crystal; space group; case; method; remark; result; observed
trigonal TaMoSSe3; P3m1; chlorine dopant on a selenium site (Cl_Se) (site 1 of 3), 16.7% Cl doping, +1% biaxial strain in the (0001) plane; PBE+D3(BJ); -; electronic density of states near the Fermi level (within about 0.4 eV) 0.190 states/eV per atom; -
WReO6; Cmmm; neutral O vacancy (site 2 of 6), 24-atom cell; DFT (r2SCAN); -; electronic density of states near the Fermi level (within about 0.4 eV) 0.312 states/eV per atom; -
rhombohedral InGaP2; R-3m; -; DFT-PBE; -; electronic density of states near the Fermi level (within about 0.4 eV) 0.479 states/eV per atom; -
monoclinic Ta4Nb2N3; C2/m; antimony dopant on a tantalum site (Sb_Ta), 25% Sb-doped; DFT (r2SCAN); -; electronic density of states near the Fermi level (within about 0.4 eV) 0.311 states/eV per atom; -
tetragonal TiGaAl; I-4m2; tin dopant on an aluminum site (Sn_Al) (next to 8 Al and 4 Ti), 1 of 8 replaced; TPSS; -; electronic density of states near the Fermi level (within about 0.4 eV) 0.475 states/eV per atom; -
Ru2CoAl3; Cmmm; neutral Al vacancy (14-fold site), 24-atom cell; DFT-PBE; doubtful; electronic density of states near the Fermi level (within about 0.4 eV) 0.849 states/eV per atom; -
C15 KBi2; -; neutral vacant bismuth site (Vac_Bi), cell size N_atoms = 24; DFT-PBEsol; doubtful: the k-mesh, or the interpolation on it, may be too coarse; electronic density of states near the Fermi level (within about 0.4 eV) 0.284 states/eV per atom; -
hexagonal Ti3Se4; P6_3/m; neutral vacant titanium site (Vac_Ti), cell size N_atoms = 28; DFT (r2SCAN); -; electronic density of states near the Fermi level (within about 0.4 eV) 0.594 states/eV per atom; -
L10 PtPd; P4/mmm; neutral palladium antisite on the platinum site (Pd_Pt), 32-atom supercell at -0.5% (001) epitaxial strain; DFT-PBEsol; doubtful; electronic density of states near the Fermi level (within about 0.4 eV) 1.505 states/eV per atom; -
β-Ti3Au; -; neutral titanium antisite on the gold site (Ti_Au), cell size N_atoms = 32; rev-vdW-DF2; -; electronic density of states near the Fermi level (within about 0.4 eV) 1.251 states/eV per atom; -
monoclinic NiPd3AgCuIn2; Pm; -; AM05; -; electronic density of states near the Fermi level (within about 0.4 eV) 0.445 states/eV per atom; -
AgIn5S8; F-43m; -; DFT-PBE; -; electronic density of states near the Fermi level (within about 0.4 eV) 0.043 states/eV per atom; -
rock-salt ZnTe; Fm-3m; -; SCAN; doubtful; electronic density of states near the Fermi level (within about 0.4 eV) 0.402 states/eV per atom; -
MoSi3C4; P3m1; Sb substituting for Si (site 3 of 3), 1 in 12; r2SCAN+SOC; -; electronic density of states near the Fermi level (within about 0.4 eV) 0.306 states/eV per atom; -
rhombohedral SnGe6Si3; R3m; neutral tin antisite on the germanium site (Sn_Ge) (site 6 of 6), cell size N_atoms = 30; GFN1-xTB (tight binding); -; electronic density of states near the Fermi level (within about 0.4 eV) 0.097 states/eV per atom; -
BC8 Ge; -; substitutional antimony dopant (Sb_Ge), 12.5% Sb-doped; DFT-PBE; -; electronic density of states near the Fermi level (within about 0.4 eV) 0.344 states/eV per atom; -
cubic Be4ReGa; F-43m; lithium dopant on a gallium site (Li_Ga), 1 of 8 replaced; DFT-PBEsol; -; electronic density of states near the Fermi level (within about 0.4 eV) 0.465 states/eV per atom; -
hexagonal WN; P6_3mc; -; DFT-PBEsol; -; electronic density of states near the Fermi level (within about 0.4 eV) 0.652 states/eV per atom; -
trigonal YAgMg; P31m; neutral vacant magnesium site (Vac_Mg) (9-fold site), cell size N_atoms = 27; DFT-PBEsol; -; electronic density of states near the Fermi level (within about 0.4 eV) 0.906 states/eV per atom; -
orthorhombic Hf3ZrN4; Pmmm; -; DFT (r2SCAN); -; electronic density of states near the Fermi level (within about 0.4 eV) 0.286 states/eV per atom; -
WMo2; I4/mmm; -; DFT-PBEsol; -; electronic density of states near the Fermi level (within about 0.4 eV) 0.591 states/eV per atom; -
C16 Zr2Ni; -; neutral vacant nickel site (Vac_Ni), cell size N_atoms = 24; DFT-PBE; -; electronic density of states near the Fermi level (within about 0.4 eV) 1.207 states/eV per atom; -
tetragonal Mo2CuNiAl8; P4/mmm; -; DFT-PBE; -; electronic density of states near the Fermi level (within about 0.4 eV) 0.196 states/eV per atom; -
orthorhombic In3AlN2P2; Cmm2; mercury dopant on an indium site (Hg_In) (site 2 of 2), 16.7% Hg-doped; DFT-PBEsol; -; electronic density of states near the Fermi level (within about 0.4 eV) 0.162 states/eV per atom; -
perovskite YTiO3; Pnma; -; RPBE; -; "electronic density of states near the Fermi level (within about 0.4 eV) 0.370 states/eV per atom; spin polarisation near the Fermi level 84.40 %; maximum site-projected spin moment 0.842 Bohr magnetons"; ordered moment = 0.753 μB (for Ti, 2 K, neutron powder diffraction)
rock-salt HfN; Fm-3m; -; RPBE; -; electronic density of states near the Fermi level (within about 0.4 eV) 0.292 states/eV per atom; -
Sc4Ir7Si6; Im-3m; neutral Ir vacancy (6-fold site), 34-atom cell; DFT-PBE; -; electronic density of states near the Fermi level (within about 0.4 eV) 0.479 states/eV per atom; -
δ-TiH2; Fm-3m; -; optB88-vdW; -; electronic density of states near the Fermi level (within about 0.4 eV) 0.481 states/eV per atom; -
trigonal In3Al3N4P2; P3m1; -; LAK; -; electronic density of states near the Fermi level (within about 0.4 eV) 0.053 states/eV per atom; -
orthorhombic Fe3CoPd4Ni4; Pmm2; -; DFT (LDA); -; "electronic density of states near the Fermi level (within about 0.4 eV) 0.968 states/eV per atom; spin polarisation near the Fermi level -56.49 %; maximum site-projected spin moment 2.985 Bohr magnetons"; -
fluorite-type PtSn2; -; bismuth dopant on a tin site (Bi_Sn), 1 of 16 replaced; DFT-PBEsol; -; electronic density of states near the Fermi level (within about 0.4 eV) 0.379 states/eV per atom; -
rhombohedral TaSeTe; R3m; bismuth dopant on a selenium site (Bi_Se), 25% Bi-doped; r2SCAN+rVV10; -; electronic density of states near the Fermi level (within about 0.4 eV) 0.653 states/eV per atom; -